rhombohedral MnIr2Al4 [R-3m], (01-15) surface plane
functional: DFT (r2SCAN)
work function φ: 4.67 eV

nickeline (NiAs) [P6_3/mmc], (11-20) surface plane, NSP calculation
functional: r2SCAN+rVV10
work function φ: 5.00 eV

ZrZn [Pm-3m], (221) surface
functional: DFT (r2SCAN)
work function φ: 3.67 eV

tetragonal CaRu2Ge2 [I4/mmm], (0 0 1) surface plane
functional: DFT (r2SCAN)
work function φ: 2.51 eV

orthorhombic LaTe3 [Cmcm], (0 1 0) surface plane
functional: r2SCAN+rVV10
work function φ: 5.21 eV
experiment: LaTe3 (Cmcm): work function 4.7 eV (film, 20 nm, (010) face, Kelvin probe force microscopy immediately after exfoliation)

orthorhombic TaMo7 [Immm], (1 0 3) surface plane
functional: DFT (r2SCAN)
work function φ: 3.91 eV

tetragonal FePd5As [P4/mmm], (1 1 2) surface plane
functional: DFT (r2SCAN)
work function φ: 4.91 eV

Heusler Ni2TaGa, (3 3 1) surface plane, NSP calculation
functional: DFT (r2SCAN)
work function φ: 4.78 eV

cubic TiMnFe4 [F-43m], (1 0 0) surface plane
functional: DFT (r2SCAN)
work function φ: 4.11 eV

orthorhombic Ag3Sn, (0 1 0) surface plane
functional: DFT (r2SCAN)
work function φ: 4.26 eV

CaCu5-type YNi5, (11-21) surface plane
functional: DFT (r2SCAN)
work function φ: 4.15 eV

orthorhombic Fe2NiB [Pnma], (1 0 1) surface plane
functional: DFT (r2SCAN)
work function φ: 4.55 eV

CaBe2Ge2-type SrPd2Sb2, (1 0 0) surface plane
functional: DFT (r2SCAN)
work function φ: 4.06 eV

tetragonal Ru3PdGa4 [P4/mmm], (1 1 0) surface plane
functional: DFT (r2SCAN)
work function φ: 4.79 eV

FeB-type LaCu, (0 0 1) surface plane
functional: DFT (r2SCAN)
work function φ: 2.74 eV

FeCo4 [I4/m], (210) surface
functional: DFT (r2SCAN)
work function φ: 4.60 eV